DFT results

Calculations on TlSe-type indium(II) telluride with vdW-DF-C09 (remark: without LO-TO splitting) yield a highest zone-center phonon frequency of 183 cm-1.
In the lab, AlP (F-43m) shows a zone-centre TO phonon of 54.5 meV (zincblende). With r²SCAN, we obtain for zinc-blende aluminium phosphide (remark: without LO-TO splitting) a highest zone-center phonon frequency of 439 cm-1.
Calculations on RuMoSi4 in Cmme with MACE-MPA-0 (machine-learned potential) (remark: without LO-TO splitting) yield a highest zone-center phonon frequency of 353 cm-1.
In the lab, unstrained AlAs (zinc blende, F-43m) shows a highest zone-centre phonon of 363 cm⁻¹ (Raman). Calculations on AlAs (aluminium arsenide) (under uniaxial strain of +4.5% in the [001] direction) with PBE+D3(BJ) (remark: without LO-TO splitting) yield a highest zone-center phonon frequency of 355 cm-1.
With SCAN, we obtain for CuAl3 in Pm-3m, #221 (remark: without LO-TO splitting) a highest zone-center phonon frequency of 326 cm-1.
Calculations on WMoSTe3 in P3m1, #156 ((0001) in-plane biaxial strain of -1%) with rev-vdW-DF2 (remark: without LO-TO splitting) yield a highest zone-center phonon frequency of 395 cm-1.
With GGA-PBEsol, we obtain for K2TaBiO6 in Fm-3m (remark: without LO-TO splitting) a highest zone-center phonon frequency of 823 cm-1.
With rigid-ion Morse (force field), we obtain for SrAl2ZrO6 in P4/mmm (remark: without LO-TO splitting) a highest zone-center phonon frequency of 885 cm-1.
With GGA-PBEsol, we obtain for ordered Al1.5Ga0.5O3 in R3, #146 (remark: without LO-TO splitting) a highest zone-center phonon frequency of 718 cm-1.
With GGA-PBE, we obtain for InAlO3 in R3c, #161 (remark: without LO-TO splitting) a highest zone-center phonon frequency of 656 cm-1.
With PET-OMat-S (machine-learned potential), we obtain for Ag2AuSn in P3m1, #156 (remark: without LO-TO splitting) a highest zone-center phonon frequency of 148 cm-1.
With GGA-PBEsol, we obtain for InGaPAs in P3m1, #156 (under uniaxial strain of +1.5% in the [0001] direction) (remark: without LO-TO splitting) a highest zone-center phonon frequency of 329 cm-1.
With GGA-PBEsol, we obtain for Sc3InAl2N6 in Cm (+1.5% biaxial strain in the (001) plane, other dimensions held) (remark: without LO-TO splitting) a highest zone-center phonon frequency of 677 cm-1.
Calculations on NaNbS2 in P63/mmc, #194 ((0001) in-plane biaxial strain of -2.25%) with GGA-PBE (remark: without LO-TO splitting) yield a highest zone-center phonon frequency of 419 cm-1.
With PET-MAD-S 1.6 (machine-learned potential), we obtain for AgAu2Ga in F-43m, #216 (remark: without LO-TO splitting) a highest zone-center phonon frequency of 119 cm-1.
Calculations on ordered In0.5Al0.5N in P4/mmm, #123 with GGA-PBEsol (remark: without LO-TO splitting) yield a highest zone-center phonon frequency of 627 cm-1.